Calculated properties

crystal & symmetry & case & method & remark & result & measured \\
\hline
ordered MnP$_{0.5}$As$_{0.5}$ & P$\bar{6}$m2, No. 187 & - & PBE & - & formation enthalpy -0.35 eV/atom & - \\
ordered Sn$_{0.5}$Si$_{0.5}$Se$_2$ & C2, No. 5 & (010) biaxial strain, ε = -1.5% & PET-MAD-S 1.6 (machine-learned potential) & - & atomic volume 30.6 Å³/atom & - \\
PdCrO2 & C2/m & +3% uniaxial strain along [010] & r2SCAN & - & largest local spin magnetic moment μ$_{spin}$ 2.804 Bohr magnetons & unstrained PdCrO2 (delafossite, R-3m): ordered moment 2.2 μB (single crystal, for Cr, 2 K, single-crystal neutron diffraction) \\
Al$_2$In$_4$P$_3$Sb$_3$ & P3m1, No. 156 & ε_[0001] = +1.5%, uniaxial & PBEsol & - & a-axis lattice constant 4.284 angstrom; unit-cell edge length c 21.40 angstrom; ρ$_{calc}$ 4.742 g/cm3; mean nearest-neighbor separation 2.575 angstrom; min. P–1NN distance 2.375 angstrom; longest P bond length in the first coordination shell 2.605 angstrom & - \\
alpha-O$_8$P$_2$Sr$_3$ & - & ε_[11$\bar{2}$0] = -1%, uniaxial & LAK & - & electron effective mass m* 0.46 m0 & - \\
hcp Ru & - & (10$\bar{1}$0) biaxial strain, ε = -0.8% & EAM (force field) & - & minimum optical phonon frequency ω$_{min}$ at the Γ point (imaginary modes negative) 143.3 1/cm & - \\
fcc Au & - & - & PBE+D3(BJ) & - & atomic volume 17.5 Å³/atom & volume 16.88 Å³/atom (293 K, diffraction) \\
Cl$_2$Cu$_2$Mg$_3$O$_4$ & I4/mmm, No. 139 & at a pressure of 3 GPa & r2SCAN & - & a-axis lattice constant 3.728 angstrom; unit-cell edge length c 19.10 angstrom; ρ$_{calc}$ 4.189 g/cm3; mean nearest-neighbor separation 2.126 angstrom; min. Mg–1NN distance 2.295 angstrom; longest Mg bond length in the first coordination shell 2.351 angstrom & - \\
Cd3BiSbAs2 & P-6m2 & - & r2SCAN & - & average DOS within approximately ±0.2 eV of the Fermi level 0.187 states/eV per atom & - \\
MgSe & R3m & - & PET-OMat-S (machine-learned potential) & - & atomic volume 27.0 Å³/atom & - \\
TiTaAgCu2 & I4mm & - & r2SCAN & - & ρ$_{calc}$ 10.29 g/cm3; mean nearest-neighbor separation 2.692 angstrom; a-axis lattice constant 2.796 angstrom; unit-cell edge length c 19.14 angstrom; mean Ta-site bond distance (CN = 12) 2.835 angstrom & - \\
Li$_2$MgTl & Fm$\bar{3}$m, No. 225 & - & PBE & - & average DOS within approximately ±0.2 eV of the Fermi level 0.319 states/eV per atom; mean magnitude of the group velocity on the Fermi surface 10.09 10⁵ m/s & - \\
HfTi3Si4 & Pm & Pm order with 40% unlike pairs & PW91 & doubtful: it includes the strain energy of another functional's geometry & relative energy taking the Pm atomic ordering with 30% unlike-species pairs as zero 3.725 meV atom⁻¹ & - \\
Pb₂HfNbO₆ & No. 225 & - & PBE & doubtful: it includes the strain energy of another functional's geometry & formation enthalpy -2.24 eV/atom & - \\
MgZn2Se3 & P3m1 & - & LDA & - & C$_{13}$ 36.56 GPa; C$_{33}$ 112.3 GPa; C$_{44}$ 18.89 GPa & - \\
ordered ZnS$_{0.5}$Se$_{0.5}$ & P3m1, No. 156 & (0001) biaxial strain, ε = +4.5% & PBEsol & doubtful & average high-frequency dielectric constant 6.898; long-wavelength index of refraction (isotropic average) 2.626 & - \\
GeTiO3 & Pm-3m & - & PBEsol & doubtful & directionally averaged hole effective mass (harmonic mean) 1.429 m0 & - \\
MoSeTe & - & free-standing 2D crystal & HSE06@PBE & doubtful & electron affinity χ 3.06 eV & - \\
CGe & P3m1, No. 156 & (0001) biaxial strain, ε = -1.5% & GFN1-xTB (tight binding) & - & computed electronic band gap 3.18 eV & - \\
GaMnPt$_2$ & Fm$\bar{3}$m, No. 225 & - & PBEsol & doubtful: the cell is unstable against strain in DFT & C$_{11}$ 153.2 GPa; C$_{12}$ 224.6 GPa; C$_{44}$ 81.79 GPa & - \\
ordered Ba$_{0.5}$Sr$_{0.5}$F$_2$ & P4/mmm, No. 123 & (100) biaxial strain, ε = +2% & PBE+D3(BJ) & - & computed minimum direct energy gap 6.475 eV & - \\
B$_2$Mg$_3$O$_8$V & Pmc2$_1$, No. 26 & - & PBE+U & - & a-axis lattice constant 3.121 angstrom; length of lattice vector b 9.447 angstrom; unit-cell edge length c 9.362 angstrom & - \\
B27-BTi & - & (100) biaxial strain, ε = +1% & PBE & - & a-axis lattice constant 6.085 angstrom; length of lattice vector b 3.082 angstrom; unit-cell edge length c 4.614 angstrom; ρ$_{calc}$ 4.504 g/cm3; mean nearest-neighbor separation 2.090 angstrom; min. Ti–1NN distance 2.360 angstrom & BTi (Pnma): a = 6.12, b = 3.06, c = 4.56 Å (diffraction, on the paper's own axes); unstrained BTi (Pnma): density 4.57 g/cm³ \\
HgZn5S6 & P3m1 & - & PBE & - & directionally averaged hole effective mass (harmonic mean) 0.521 m0 & - \\
C$_8$HfSi$_7$ & Pm, No. 6 & - & PET-OMAD-S+D3(BJ) (machine-learned potential) & - & atomic volume 10.8 Å³/atom & - \\
Sc2AlGaSb4 & P4/mmm & - & PBE+SOC & - & average DOS within approximately ±0.2 eV of the Fermi level 0.500 states/eV per atom & - \\
Li4OS & P-43m & - & PBEsol & - & minimum optical phonon frequency ω$_{min}$ at the Γ point (imaginary modes negative) 16.55 1/cm & - \\
Ba2InTaO6 & P4/mmm & -1.5% biaxial strain in the (110) plane, other dimensions held & PBE & - & directionally averaged hole effective mass (harmonic mean) 0.634 m0 & - \\
ScGe2SbTe5 & P3m1 & +1% uniaxial strain along [11-20], other dimensions held & LDA & - & directionally averaged hole effective mass (harmonic mean) 0.128 m0 & - \\
BaP$_2$Pd$_2$ & P4/mmm, No. 123 & - & PBE & doubtful: it includes the strain energy of another functional's geometry & formation enthalpy -0.81 eV/atom & - \\
WSSe & - & sheet, +1.5% uniaxial strain along a shortest lattice vector & r2SCAN & doubtful & electron affinity χ 3.40 eV & - \\
O$_3$PdSr$_2$ & Immm, No. 71 & - & HSE06@PBE & - & computed electronic band gap 1.90 eV & - \\